Calculated properties

Sn$_3$Ga$_3$CaSr$_2$H$_3$ (R3, #146) by PET-OMat-S+D3(BJ) (machine-learned potential) → B$_0$ 46 GPa
Ta6AlSiC4 (P-6m2) by MACE-MPA-0 (machine-learned potential) → B$_0$ 264 GPa
Fe4Co3Ni (Pmm2) by EAM (force field) → B$_0$ 147 GPa
TlCr$_2$ (I4/mmm, #139) by SevenNet-0 (machine-learned potential) → B$_0$ 112 GPa
SnSi$_5$C$_6$ (P3m1, #156) by MACE-MPA-0 (machine-learned potential) → B$_0$ 198 GPa
AlGaN$_2$O$_8$ (C2, #5) by GGA-PBE → B$_0$ 45 GPa
TaNbC2 (Imma) by MACE-MPA-0 (machine-learned potential) → B$_0$ 361 GPa
ordered Sc$_{0.5}$In$_{0.5}$N (P3m1, #156) by GGA-PBEsol → B$_0$ 139 GPa
face-centered cubic gold by r²SCAN → B$_0$ 155 GPa [experimental value: bulk modulus = 173.2 GPa (fcc, 293 K)]
Ga$_4$NAs$_2$Sb (Pmm2, #25) by PET-OMat-S (machine-learned potential) → B$_0$ 63 GPa
YAlO3 (R32) by GGA-PBE → B$_0$ 171 GPa [experimental value: YAlO3 (Pnma): bulk modulus = 192 GPa (isothermal equation of state from diffraction to 8.8 GPa)]
TiSiO$_4$ (titanium orthosilicate) (F$\bar{4}$3m, #216), in the unit cell of ZrSiO$_4$ by PET-OMat-S (machine-learned potential) → B$_0$ 63 GPa
Pd2CoNiGe2 (P-6m2) by PET-OMat-S (machine-learned potential) → B$_0$ 170 GPa
In$_8$Te$_2$Se$_5$S (P3m1, #156) by PET-MAD-S 1.6+D3(BJ) (machine-learned potential) → B$_0$ 28 GPa
Mg3ZnO4 (P4/mmm) by PET-OMat-S+D3(BJ) (machine-learned potential) → B$_0$ 168 GPa
Co$_3$Mn (P4/mmm, #123) by MEAM (force field) → B$_0$ 187 GPa